Benchmark for Th8Al4H11 (P-42m)

Volume: expt.: 16.30 Å³/atom (diffraction) | calculated: r2SCAN meta-GGA 16.34 Å³/atom